Computed values

BiClF$_{2}$La$_{2}$ in P4mm by r2SCAN meta-GGA -> computed minimum vertical band gap 0.468 eV
AlInPSb in Pmm2 by GW (G0W0@PBE) -> computed minimum vertical band gap 0.656 eV
GeBiSbTe4 in R-3m, uniaxial [1-100] strain of +1% by HSE03 -> computed minimum vertical band gap 0.604 eV; vs experiment: unstrained GeBiSbTe4 (trigonal, R-3m): band gap 0.2 eV
Al$_{2}$GeO$_{7}$Si in Cm, -2.25% biaxial strain in the (001) plane, other dimensions held by HSE06@PBE -> computed minimum vertical band gap 5.891 eV
ordered Cd$_{0.5}$Hg$_{0.5}$S in P$\bar{4}$m2, -2% uniaxial strain along [110] by TPSS -> computed minimum vertical band gap 0.408 eV
ClCu$_{3}$S$_{3}$Te in R3m, -0.8% biaxial strain in the (10-10) plane by r2SCAN0 -> computed minimum vertical band gap 2.715 eV
LiNbO3-type zinc metagermanate in R3c by GW (G0W0@PBE) -> computed minimum vertical band gap 3.622 eV
theta-Al2O3 in C2/m, +1.5% shear strain between [010] and [100] by DFT (PBEsol) -> computed minimum vertical band gap 4.992 eV; vs experiment: unstrained Al2O3 (α, R-3c): band gap 8.8 eV (300 K)
ordered In$_{0.5}$Ga$_{1.5}$O$_{3}$ in Cm by HSEsol -> computed minimum vertical band gap 2.906 eV; vs experiment: In0.5Ga1.5O3 (alloy, monoclinic beta-Ga2O3 type (dominant), C2/m): band gap 4.55 eV (film)
O$_{6}$SbSn$_{2}$V in Amm2, on the lattice of Sn2SbNbO6 by HSE06 hybrid DFT -> computed minimum vertical band gap 1.969 eV
Li2AlBZrO6 in R3m by DFT (PBE) -> computed minimum vertical band gap 3.135 eV
ZnSiO3 in Cm by HSE06@PBE -> computed minimum vertical band gap 3.005 eV